compound	space group	system	method	remark	result	measured
BaSrNbO4	I4mm	-	MACE-MPA-0 (machine-learned potential)	-	elastic stiffness coefficient c44 12.72 GPa	-
Nb2CSn MAX phase	-	-	PBEsol	-	density of electronic states g(E) within roughly 0.2 eV on either side of the Fermi level 0.431 states/eV per atom	-
rhombohedral CoAuSi2As2	R3m, No. 160	-	PBEsol	-	average volume per atom 16.5 Å³ per atom	-
ZrNbNi2	Pm	-3.6% uniaxial strain along [010]	r2SCAN	-	density of electronic states g(E) within roughly 0.2 eV on either side of the Fermi level 1.008 states/eV per atom; average electron speed at the Fermi level 2.305 10⁵ m/s; strain energy per atom 7.756 meV/atom; uniaxial stress (tension positive) -4.191 GPa	-
rhombohedral Mo2N	R-3m, No. 166	-	PBEsol	-	a-axis lattice constant 2.873 Å; c-axis length 14.76 Å; calculated density 9.726 g/cm^3; average nearest-neighbour interatomic distance 2.125 Å; shortest N nearest-neighbour distance 2.125 Å; maximum first-shell bond length around nitrogen 2.125 Å	Mo2N (fcc, Fm-3m): density 9.46 g/cm³
orthorhombic ZnGeN2	Pna21	-	rev-vdW-DF2	-	calculated band gap E_g 1.70 eV	band gap 3.3 eV (approximate value)
trigonal Hg3Zn3SeTe5	P3m1, No. 156	-	HSE06	-	calculated band gap E_g 0.52 eV	-
orthorhombic MoReS3Se	Pmm2, No. 25	-	PBE+D3(BJ)	-	density of electronic states g(E) within roughly 0.4 eV on either side of the Fermi level 0.426 states/eV per atom	-
orthorhombic ScCrSi	Amm2, No. 38	-	PBE	-	maximum site-projected spin moment 2.590 μ_B	-
alpha-NaAlO2	R-3m	+1% uniaxial strain along [1-100]	revPBE	-	effective mass of electrons 0.39 m0	-
monoclinic ordered AlSe0.75S0.25	Pm, No. 6	-	PBE+D3(BJ)	-	bulk elastic modulus 31 GPa	-
monoclinic ordered Sn0.125Si0.875	P21/m, No. 11	uniaxially strained by -0.8% along [001]	GFN1-xTB (tight binding)	-	density of electronic states g(E) within roughly 0.4 eV on either side of the Fermi level 0.125 states/eV per atom; strain energy per atom 0.488 meV/atom; uniaxial stress (tension positive) -0.956 GPa	-
TlSe-type In0.5Ga0.5Se	-	-4.5% biaxial strain parallel to (100), zero out-of-plane strain	r2SCAN	-	average nearest-neighbour interatomic distance 2.562 Å; shortest Se nearest-neighbour distance 2.408 Å; maximum first-shell bond length around selenium 2.408 Å	-
2H-GaS	-	(0001) in-plane biaxial strain of -2.25%	PBE+D3	without LO-TO splitting	highest-frequency Γ mode without LO–TO splitting 381 cm⁻¹	unstrained GaS (layered hexagonal, P63/mmc): highest zone-centre phonon 359 cm⁻¹ (Raman spectroscopy)
orthorhombic BaSrZr2O6	Pmm2, No. 25	-	PBEsol	-	calculated band gap E_g 3.23 eV	-
tetragonal MoAl2	P4/mmm, No. 123	-	PET-OMat-S (machine-learned potential)	without LO-TO splitting	highest-frequency Γ mode without LO–TO splitting 379 cm⁻¹	-
rhombohedral PbZnSeTe	R3m, No. 160	-	PBE	without LO-TO splitting	highest-frequency Γ mode without LO–TO splitting 169 cm⁻¹	-
paraelectric LiNbO3	R-3c	-	PBEsol	-	calculated band gap E_g 2.56 eV	LiNbO3 (trigonal, R3c): band gap 4.2 eV (single crystal)
trigonal AlBNAs	P3m1, No. 156	-	LDA	-	lowest zone-center optical phonon frequency (negative if imaginary) -31.75 cm⁻¹	-
tetragonal Ca3Hf3Cd2C2	P-4m2, No. 115	(001) in-plane biaxial strain of +1.5%	PBEsol	doubtful: the average over energy may be far from the value at the Fermi level itself, and can even change the other way	density of electronic states g(E) within roughly 0.2 eV on either side of the Fermi level 0.866 states/eV per atom	-
trigonal GaAl2N3	P3m1, No. 156	sheared by +4.5% between the [11-20] and [1-100] axes	PBEsol	doubtful	harmonic mean of the directional hole effective masses 0.582 m0	-
rhombohedral SrTiO3	R3m, No. 160	-	PBEsol	-	average volume per atom 11.8 Å³ per atom	SrTiO3 (Pm-3m): volume 11.85 Å³/atom (diffraction)
hexagonal ZrSiC2	P63mc, No. 186	-	r2SCAN	doubtful: it includes the strain energy of another functional's geometry	E_f -0.13 eV atom⁻¹	-
tetragonal GeInSbS4	I-4m2, No. 119	-	SevenNet-l3i5 (machine-learned potential)	-	average volume per atom 23.1 Å³ per atom	-
1T-TaS2	P-3m1, No. 164	-	PBE+D3(BJ)	-	lowest zone-center optical phonon frequency (negative if imaginary) 228.6 cm⁻¹	-
trigonal CrWCN	P3m1, No. 156	-	PBEsol	-	lowest zone-center optical phonon frequency (negative if imaginary) 229.9 cm⁻¹	-
GaAl3S4	I-42m	-	MACE-MPA-0 (machine-learned potential)	-	average volume per atom 21.8 Å³ per atom	-
ScBiFe2O6	R3	-	PET-OMat-S (machine-learned potential)	-	isotropic shear modulus μ (Hill approximation) 63.51 GPa; VRH Young's modulus 165.1 GPa; elastic stiffness coefficient c11 261.7 GPa; elastic stiffness coefficient c12 124.7 GPa; elastic stiffness coefficient c13 81.16 GPa; elastic stiffness coefficient c33 177.7 GPa	-
monoclinic Ga4NPAs2	Cm, No. 8	-	PET-OMat-S (machine-learned potential)	-	average volume per atom 19.6 Å³ per atom	-
tetragonal YVO2Se2	P-4m2, No. 115	under an applied pressure of 6 GPa	LDA (VWN)	-	density of electronic states g(E) within roughly 0.2 eV on either side of the Fermi level 0.546 states/eV per atom	-
K2ClBr	R-3m	-3% biaxial strain in the (0001) plane	PBEsol	-	perpendicular strain ε_⊥ along the (0001) normal 3.181 %	-
orthorhombic CuCoNi2Al4	Pmmm, No. 47	uniaxially strained by -2% along [010]	PBEsol	-	maximum first-shell bond length around copper 2.520 Å; mean strain normal to the load axis 0.814 %	-